DFT results

SevenNet-l3i5 (machine-learned potential) run on Mg2LaTaO6 (R-3) finished: mean atomic volume = 13 Å³/atom
HSE06+D3 run on AlBiSe (P21/m) finished: mean atomic volume = 30 Å³/atom
optPBE-vdW run on GeO2 (Fm-3m) finished: mean atomic volume = 9 Å³/atom [expt.: GeO2 (P42/mnm): volume = 9.20 Å³/atom (diffraction)]
optB88-vdW run on Zn3Al4Ga (R-3m) (remark: doubtful: it relaxed to a cell whose proportions differ from the given one's by over 8%) finished: mean atomic volume = 17 Å³/atom
SG4 run on NiPtRu6 (P4/nmm) finished: mean atomic volume = 13 Å³/atom
DFT-PBEsol run on TcPt3O6 (Cmmm), -3% biaxial strain in the (010) plane finished: mean atomic volume = 11 Å³/atom
MS-PBEl run on Mg3Be2Se3Te2 (R3m), at 4 GPa finished: mean atomic volume = 19 Å³/atom
MACE-MPA-0 (machine-learned potential) run on CrVAl (I4mm) finished: mean atomic volume = 13 Å³/atom
PET-OMat-S (machine-learned potential) run on TaCuTe2 (P21/m) finished: mean atomic volume = 23 Å³/atom
hybrid DFT (HSE06) run on K4Ca4AsP3 (Pmm2) finished: mean atomic volume = 32 Å³/atom
PET-OMAD-S (machine-learned potential) run on Ba3Mg6Pt3Ag2Au (Fmm2), +3% biaxial strain in the (010) plane finished: mean atomic volume = 24 Å³/atom
DFT (r2SCAN) run on FeCo3 (P4/mmm) finished: mean atomic volume = 11 Å³/atom
PET-OMat-S (machine-learned potential) run on Mg4NiPd2Ag (R-3m) finished: mean atomic volume = 16 Å³/atom
DFT-PBEsol run on Ba3TaTi2O9 (P-3m1) finished: mean atomic volume = 13 Å³/atom
SevenNet-0 (machine-learned potential) run on VPd3 (P63/mmc), -0.75% biaxial strain in the (0001) plane finished: mean atomic volume = 15 Å³/atom [expt.: unstrained VPd3 (I4/mmm): volume = 14.34 Å³/atom (diffraction)]
rVV10 run on SnSb6Te10 (R-3m) finished: mean atomic volume = 34 Å³/atom